Computed values

HfSSe (P3m1), +1.5% biaxial strain in the (0001) plane
functional: vdW-DF
lowest optical phonon at the zone centre (negative if imaginary): 90.49 cm⁻¹

zinc-blende cadmium(II) selenide (F-43m)
functional: SevenNet-l3i5 (machine-learned potential)
shear modulus (Hill average): 13.75 GPa
Young's modulus (Hill average): 37.40 GPa
energy relative to the wurtzite structure: -6.40 meV/atom
measured: CdSe (F-43m): Young's modulus = 53 GPa (film, on GaSb (211)B substrate, nanoindentation); CdSe (P63mc): shear modulus = 15 GPa (polycrystal, 298 K)

tetragonal AlIn2P3 (I-4m2)
functional: r2SCAN
shear modulus (Hill average): 39.44 GPa
Young's modulus (Hill average): 100.8 GPa
elastic constant C11: 137.5 GPa
elastic constant C12: 32.11 GPa
elastic constant C13: 58.00 GPa

orthorhombic Ge3O8Si (Immm), pressurized to 3 GPa
functional: PBEsol
mean electron effective mass: 0.29 electron masses

BN (P-6m2)
functional: r2SCAN+rVV10
remark: without LO-TO splitting
highest zone-center phonon frequency: 1367 cm⁻¹
measured: BN (hexagonal layered (h-BN), P63/mmc): highest zone-centre phonon = 1365 cm⁻¹ (powder, Raman spectroscopy)

GeSnO2 (Cmc21)
functional: rVV10
calculated band gap: 1.51 eV

cubic Zn3Zr (Pm-3m)
functional: SevenNet-0 (machine-learned potential)
bulk modulus: 104 GPa

trigonal Cu2InO4Sc (P-3m1)
functional: PBEsol
calculated band gap: 0.56 eV

monoclinic NiPdTe4 (P2/m), under biaxial strain of -3% in the (001) plane
functional: vdW-DF-C09
density of states within about 0.2 eV of the Fermi level: 0.495 states/eV per atom
energy relative to the unstrained cell: 13.97 meV/atom
mean in-plane stress, positive in tension: -3.352 GPa

tetragonal calcium difluoride (P4/mmm)
functional: HSE06@PBE
calculated band gap: 7.82 eV
measured: CaF2 (Fm-3m): band gap = 12.0 eV (approximate value)

orthorhombic CMo2NTi2 (Cmmm)
functional: MACE-MPA-0 (machine-learned potential)
volume: 12.4 Å³ per atom

trigonal Ga3InTe4 (P3m1)
functional: PET-MAD-S 1.6+D3(BJ) (machine-learned potential)
bulk modulus: 28 GPa

orthorhombic Ge4TiV (F222), -2.4% biaxial strain parallel to (001), zero out-of-plane strain
functional: PBEsol
remark: doubtful
energy relative to the unstrained cell: 17.35 meV/atom

orthorhombic BiHf2KO6 (Amm2)
functional: RPBE
remark: doubtful
mean electron effective mass: 1.18 electron masses

CoZnO2 (Cm), -2.25% biaxial strain in the (001) plane
functional: PBEsol
longest distance from O to its first shell of neighbours: 1.974 Å
strain normal to the (001) plane: 2.142 %

monoclinic O7Sb2Sn2 (P21/c)
functional: PBE
mean electron effective mass: 1.47 electron masses